DFT results

r2SCAN predicts that Pt3Co (Pm-3m) has a cell volume per atom of 14.5 Å³/atom. Experimentally, Pt3Co (Pm-3m) has a volume of 14.06 Å³/atom (diffraction).
SevenNet-l3i5 (machine-learned potential) predicts that Ti2SiGe (Cmmm) (remark: doubtful: it relaxed to a cell whose proportions differ from the given one's by over 8%) has a cell volume per atom of 15.2 Å³/atom.
r2SCAN gives RuNiCuAl2 (I4mm) a cell volume per atom of 12.4 Å³/atom.
r2SCAN predicts that Ca3Zn (P-6m2) has a cell volume per atom of 36.1 Å³/atom.